Simulation summary

At the LDA (VWN) level, SrGa$_{2}$Sn$_{2}$ [#44] shows a calculated band gap of 0.0 eV.
At the HSE03 level, AlPO$_{4}$ tridymite [#186] shows a calculated band gap of 6.8 eV. As measured, AlPO4 (phase not stated) has an optical gap of 8.1 eV.
According to WC, GaAl3O6 [Cm] (-1% uniaxial strain along [100]) has a calculated band gap of 3.5 eV. In experiments on GaAl3O6 (alloy, R-3c), the band gap is 7.88 eV (film, XPS energy-loss onset).
At the DFT-LDA level, CuInTe$_{2}$ [#122] (-0.75% biaxial strain in the (100) plane) shows a calculated band gap of 0.0 eV. As measured, unstrained CuInTe2 (chalcopyrite, I-42d) has a band gap of 0.98 eV.
According to DFT (PBE), CoNi$_{3}$Si$_{8}$ [#221] (+6.75% shear strain between [001] and [110]) has a calculated band gap of 0.0 eV.
According to HSE06@PBE, AgLiTa$_{2}$O$_{6}$ [#65] (on the lattice of NaLiTa2O6) has a calculated band gap of 3.5 eV.
According to HSE06 hybrid DFT, ZnSiN$_{2}$ [#160] has a calculated band gap of 2.1 eV.
According to DFT-LDA, Sr$_{2}$NbRuO$_{6}$ [#124] has a calculated band gap of 0.0 eV.
According to HSE06@PBE, TlNaCl$_{2}$ [#166] (on the lattice of KNaCl2) has a calculated band gap of 4.1 eV.
According to DFT-LDA, La$_{2}$GaAlO$_{6}$ [#12] has a calculated band gap of 3.9 eV.
At the rSCAN level, CdHg [#187] shows a calculated band gap of 0.0 eV.
According to PBE0, Mg3Hf2O7 [Cmc21] has a calculated band gap of 6.9 eV.
According to optB86b-vdW, VSn$_{2}$ [#180] has a calculated band gap of 0.0 eV.
According to DFT (PBEsol), YB$_{5}$C [#99] has a calculated band gap of 0.0 eV.
At the MS2 level, Sn$_{2}$SeTe [#166] (on the lattice of Ge2SeTe) shows a calculated band gap of 0.0 eV.
At the DFT-LDA level, WMo$_{3}$N$_{4}$ [#44] (-3.6% uniaxial strain along [001]) shows a calculated band gap of 0.0 eV.